First-principles data

Crystal	Symmetry	experimental value	Method	Result
Be2Tl3KF8	P-3m1	-	r2SCAN meta-GGA	electrons per atom (filled shells, K 3p) 6.0; band centre from the valence band top (filled shells, K 3p) -10.55 eV; electrons per atom (filled shells, Tl 6s) 1.8; band centre from the valence band top (filled shells, Tl 6s) -1.57 eV; electrons per atom (filled shells, Tl 6p) 0.4; band centre from the valence band top (filled shells, Tl 6p) -2.55 eV
TiUK2Se4	P2/m	-	r2SCAN+rVV10 shifted to the HSE06 gap	refractive index at long wavelengths 2.85; electronic permittivity 8.11; refractive index at 589 nm 1.60; birefringence at long wavelengths 0.891; birefringence at 589 nm 1.458; onset of direct absorption at 1 per μm 1.19 eV
Zn16Cu7Hf6	Fm-3m	-	r2SCAN meta-GGA	mean Bader charge (Hf) 1.29 e; mean Bader charge (Cu) -0.52 e; mean Bader charge (Zn) -0.26 e
NpSrK2Te4	P2/m	-	r2SCAN+rVV10	formation energy -1.4 eV per atom
Cs3Au2Br7	I4/mmm	-	r2SCAN+rVV10	nearest neighbours (Au–Br) 2.65 Å; nearest neighbours (Cs–Br) 3.58 Å
Tl4NaBr5	Immm	-	r2SCAN+rVV10	nearest neighbours (Na–Br) 2.97 Å; nearest neighbours (Tl–Br) 3.24 Å
Cr2Co3Zn	P4/mmm	-	r2SCAN meta-GGA	reflectance (450 nm) 60 %; reflectance (550 nm) 61 %; reflectance (633 nm) 59 %; reflectance (650 nm) 59 %
Co2Si(P2O7)2	C2/c	-	r2SCAN+U	gap slope with pressure 3.0 meV/GPa; computed gap slope with log volume -0.21 eV; computed least direct gap slope with log volume -0.20 eV; log moment slope with log volume 0.01; hydrostatic bulk modulus 70.8 GPa
Co7O2(AsO6)(AsO4)	Imma	-	r2SCAN+U	electrons per atom (filled shells, O 2p) 5.1; band centre from the valence band top (filled shells, O 2p) -4.06 eV
Cs2RbCu2F7	I4/mmm	-	r2SCAN meta-GGA	volume 17 Å³ per atom
Ga2Ni4Ca	P42/mnm	-	r2SCAN meta-GGA	unscreened plasma energy of free electrons 4.21 eV; least unscreened plasma energy over polarisations 3.19 eV; lowest plasmon 14.58 eV; plasmonic quality −ε1/ε2 at 633 nm 0.44; sunlight absorbed by an opaque piece 37 %; daylight through a 10 nm film 27 %
EuAgRb2Cl6	Fm-3m	-	r2SCAN+rVV10	nearest neighbours (Ag–Cl) 2.63 Å; nearest neighbours (Eu–Cl) 2.68 Å; nearest neighbours (Rb–Cl) 3.75 Å
Ca2Pt3AuSn4	P-4m2	-	r2SCAN meta-GGA	interband ε2 (0.5 eV) 73; interband ε2 (0.75 eV) 50; interband ε2 (1 eV) 29; interband ε2 (1.25 eV) 22; interband ε2 (1.5 eV) 18; interband ε2 (2 eV) 14
Hf5C4O	C2/m	-	r2SCAN meta-GGA	permittivity at 633 nm (ε1) 1.7; permittivity at 633 nm (ε2) 7.0
CeSrRb2O4	P2/m	-	r2SCAN meta-GGA	distance to the next valence band 0.18 eV
Al3Y3Si2	Cmcm	-	r2SCAN meta-GGA	permittivity at 633 nm (ε1) 4.8; permittivity at 633 nm (ε2) 23
Zn2Au4MgSc	R-3m	-	r2SCAN meta-GGA	computed band gap with spin-orbit coupling 0.00 eV
Zn2PdMg3	P4/mmm	-	r2SCAN meta-GGA	unscreened plasma energy of free electrons 7.19 eV; least unscreened plasma energy over polarisations 6.45 eV; lowest plasmon 12.63 eV; plasmonic quality −ε1/ε2 at 633 nm 2.2; sunlight absorbed by an opaque piece 18 %; daylight through a 10 nm film 25 %
Ag3K4F10	I4/mmm	-	r2SCAN meta-GGA	magnetic moment 0.0 μB per atom
IrBaO2	Cmcm	-	r2SCAN meta-GGA	electrons per atom (filled shells, Ba 5p) 5.9; band centre from the Fermi level (filled shells, Ba 5p) -12.99 eV; electrons per atom (filled shells, Ir 5d) 7.4; band centre from the Fermi level (filled shells, Ir 5d) -2.89 eV; electrons per atom (filled shells, O 2p) 5.0; band centre from the Fermi level (filled shells, O 2p) -4.71 eV
PbSr	Cmcm	volume 35.66 Å³/atom (diffraction)	r2SCAN meta-GGA	volume 37 Å³ per atom
HI8	P-1	-	r2SCAN+rVV10	plasma frequency 4.33 eV; rms Fermi velocity 11.0 ×10⁵ m/s; resistivity times mean free path 29.1 ×10⁻¹⁶ Ω m²; lowest plasma frequency 0.26 eV; highest plasma frequency 7.49 eV; resistivity times mean free path along best axis 9.72 ×10⁻¹⁶ Ω m²
YTeSe	Immm	-	HSE06 hybrid DFT	computed band gap with spin-orbit coupling 0.00 eV
NiVB2O6	P-1	-	r2SCAN+U	gap slope with pressure 0.3 meV/GPa; computed gap slope with log volume -0.06 eV; computed least direct gap slope with log volume 0.10 eV; log moment slope with log volume 0.19; hydrostatic bulk modulus 178 GPa